Calculated properties

crystal, space group, functional, result, expt.
FeGa, P6/mmm, r2SCAN, mean atomic volume 14.8 Å³ per atom, FeGa (R-3m): volume = 13.33 Å³/atom (diffraction)
YVO4, I41/amd, PET-OMat-S (machine-learned potential), "mean κ_lat (T = 300 K) 7.012 W/(m K); lattice thermal conductivity perpendicular to the c axis at 300 K 5.859 W/(m K); κL,c(300 K) 9.316 W/(m K); isotopically pure lattice thermal conductivity κ_pure at 300 K, averaged over x, y and z 7.023 W/(m K)", "thermal conductivity = 7 W/(m K) (single crystal, along a, undoped, approximate literature average), thermal conductivity = 8.9 W/(m K) (in the basal plane, 295 K, quasi-one-dimensional flash method), thermal conductivity = 12.1 W/(m K) (along c, 295 K, quasi-one-dimensional flash method)"